Simulation summary

* B2 RuTi (Pm-3m, cubic), Cd on the Ru site, 1-in-16 replacement: DFT (r2SCAN) length of lattice vector a 3.081 Å, mean dopant-site bond length (CN = 8) 2.733 Å, per-atom volume change ΔV/V0 1.408 %
* wolframite-type gallium orthotantalate: optB88-vdW theoretical max. energy gap near EF 3.585 eV, theoretical occupied-unoccupied gap 3.585 eV [measured: band gap 4.61 eV (powder, diffuse reflectance)]
* Au2Al intermetallic, (110) film, ≈10-Å-thick layer: DFT (PBEsol) work function φ 4.69 eV
* BPt6SbSr2 (R-3m, rhombohedral), C on the B site, 1-in-4 replacement: r²SCAN+rVV10 energy of substitution 1.89 eV
* TaMo5 intermetallic (P-3m1, trigonal), (11-20) face, 4.5 Å thin film: PET-MAD-S 1.6 (machine-learned potential) γ_surf 2.84 J m-2
* cubic Laves phase Co2Y (Fd-3m, cubic), Sr on the Y site, with 12.5% strontium: PBEsol+DMFT largest persistent d-electron local moment in the paramagnet 0.382 μB, highest instantaneous on-site magnetic moment of the d electrons 1.501 μB
* S7TaTeW3 (P3m1, trigonal): MS0 density of states N(E) averaged over approximately EF ± 0.4 eV 0.226 states/eV per atom
* MoSi2-type AlCr2, Be on the Al site, with 20% beryllium: OFR2 density of states N(E) averaged over approximately EF ± 0.4 eV 0.745 states/eV per atom